| Crystal | Space group | Case | Functional | Remark | Result | expt. |
|---|---|---|---|---|---|---|
| fluorite-type Al2Pt | - | - | SCAN | - | energy of formation -1.17 eV/atom | formation enthalpy -252 kJ/mol (quoted from the de Boer and Pretorius compilations) |
| Cd-Sc-Pd compound Cd2ScPd2 | No. 12 | - | rev-vdW-DF2 | - | density of states within about 0.2 eV of the Fermi level 0.485 states/eV per atom | - |
| W-Mo-Rh-Pt compound WMoRhPt | No. 47 | - | HSE06 hybrid DFT | - | calculated band gap 0.00 eV | - |
| beryllium cadmium mercury telluride BeCdHgTe3 | No. 156 | - | WC | - | hole mass (harmonic mean over directions) 0.120 m_e | - |
| hafnium scandium manganese germanide HfSc2Mn3Ge3 | No. 38 | - | HSE12s | - | density of states within about 0.4 eV of the Fermi level 0.332 states/eV per atom; spin polarisation near the Fermi level -65.04 %; largest spin moment on one atom 4.306 μB; energy of mixing from ScMnGe and HfMnGe in the P-62m structure 1.472 meV/atom | - |
| ZrNbGa4 | F-43m | - | PET-MAD-S 1.6 (machine-learned potential) | - | bulk modulus 129 GPa | - |
| stannite-type Cu2MnSe4Sn | - | (001) in-plane biaxial strain of +1% | CHGNet 0.3.0 (machine-learned potential) | without LO-TO splitting | top optical phonon 158 cm-1 | - |
| antifluorite K2S | - | +1% uniaxial deformation along [111] | WC | - | energy relative to the unstrained cell 0.090 meV/atom; uniaxial stress, positive in tension 0.230 GPa | - |
| Mo-Pt-Cu compound Mo4Pt3Cu | No. 35 | using the Mo4Pt3Ag cell parameters | r²SCAN+rVV10 | - | density of states within about 0.2 eV of the Fermi level 0.644 states/eV per atom | - |
| Y-Pt-Ga compound YPt3Ga4 | No. 123 | - | r2SCAN meta-GGA | - | density of states within about 0.2 eV of the Fermi level 0.439 states/eV per atom | - |
| Mg-Cu-Pt-Zn compound MgCuPtZn3 | No. 38 | - | OFR2 | - | density of states within about 0.4 eV of the Fermi level 0.354 states/eV per atom | - |
| Ti-Ir-Pt-Ni compound TiIrPtNi | No. 47 | - | PET-OMat-S (machine-learned potential) | - | bulk modulus 237 GPa | - |
| Pd-Cu compound Pd3Cu5 | No. 65 | +1.6% uniaxial deformation along [001] | r2SCAN meta-GGA | - | volume 12.9 Å³/atom | - |
| calcium vanadium oxide CaVO3 | No. 161 | using the CaNbO3 cell parameters | HSE06 hybrid DFT | - | largest spin moment on one atom 0.820 μB | - |
| RuIr | Pmma | - | r²SCAN+rVV10 | - | density of states within about 0.2 eV of the Fermi level 0.880 states/eV per atom; mean Fermi velocity 5.232 10⁵ m/s | - |
| Rh-Pt-Sn compound RhPt2Sn2 | No. 164 | - | vdW-DF3-opt1 | - | energy of formation -0.31 eV/atom | - |
| TiTaWMo | Pmmm | - | r2SCAN meta-GGA | - | lattice constant a 3.188 Å; lattice constant b 4.505 Å; lattice constant c 4.538 Å; density 12.96 g/cm³; mean distance to the nearest neighbour 2.759 Å | - |
| Cl | No. 14 | pressure: 3 GPa | HSE12s | - | calculated smallest direct gap 3.742 eV | - |
| Ga3InAs2Sb2 | Pmm2 | - | r2SCAN meta-GGA | - | volume 27.2 Å³/atom | - |
| CdMg2Se2Te | No. 9 | - | TM | - | energy of mixing from Mg2CdTe3 and Mg2CdSe3 in the Cc structure 13.43 meV/atom | - |
| ZnSnP2 | P-4m2 | at 2 GPa | DFT-LDA | - | calculated band gap 0.55 eV | ZnSnP2 (I-42d) at ambient pressure: band gap 1.45 eV (298 K) |
| Gd-In compound Gd2In | No. 194 | - | PBEsol+U | - | calculated band gap 0.00 eV | - |
| zinc selenide ZnSe | No. 194 | - | DFT (PBEsol) | - | volume 18.5 Å³/atom | ZnSe (F-43m): volume 22.55 Å³/atom (diffraction) |
| chromium tin sulfide CrSnS2 | No. 166 | - | r2SCAN meta-GGA | not the ground state | net moment 0.75 μB/atom | - |
| rhombohedral BN | - | (0001) in-plane biaxial strain of +1% | GFN1-xTB (tight binding) | - | calculated smallest direct gap 3.964 eV | BN (hexagonal (layered), P63/mmc): smallest direct gap 6.42 eV (film, 300 K, photocurrent excitation spectroscopy) |
| B2O6SnTi | No. 148 | (11-20) plane strained biaxially by +1.6%, remaining dimensions unchanged | HSE06 hybrid DFT | - | calculated band gap 3.35 eV | - |
| Cu-Ga compound Cu8Ga | No. 139 | - | DFT (PBEsol) | - | lowest optical phonon at the zone centre (negative if imaginary) 141.0 cm⁻¹ | - |
| Zr-Au-Zn compound Zr3AuZn2 | No. 99 | - | vdW-DF2 | - | energy of formation -0.27 eV/atom | - |
| scheelite-type O4VY | No. 88 | - | r2SCAN meta-GGA | - | lowest optical phonon at the zone centre (negative if imaginary) 151.9 cm⁻¹; mean lattice thermal conductivity at 300 K 7.449 W/(m K); lattice thermal conductivity across the c axis at 300 K 7.925 W/(m K); lattice thermal conductivity along the c axis at 300 K 6.496 W/(m K); mean lattice thermal conductivity at 300 K with a single isotope of each element 7.452 W/(m K) | O4VY (I41/amd): thermal conductivity 8.9 W/(m K) (in the basal plane, 295 K, quasi-one-dimensional flash method), thermal conductivity 9.5 W/(m K) (single crystal, along c, undoped, approximate literature average); O4VY (zircon, I41/amd): thermal conductivity 9.6 W/(m K) (single crystal, along a, 300 K, undoped) |
| Ti-Cr compound TiCr5 | No. 12 | (010) in-plane biaxial strain of -1.6% | HSE06 hybrid DFT | - | lowest optical phonon at the zone centre (negative if imaginary) 208.1 cm⁻¹ | - |
| indium gallium phosphide In3GaP4 | No. 156 | - | PBEsol+D3(BJ) | - | volume 23.8 Å³/atom | - |
| akimotoite (MgO3Si) | - | - | r2SCAN meta-GGA | - | bulk modulus 216 GPa | bulk modulus 212 GPa (ilmenite, Brillouin scattering) |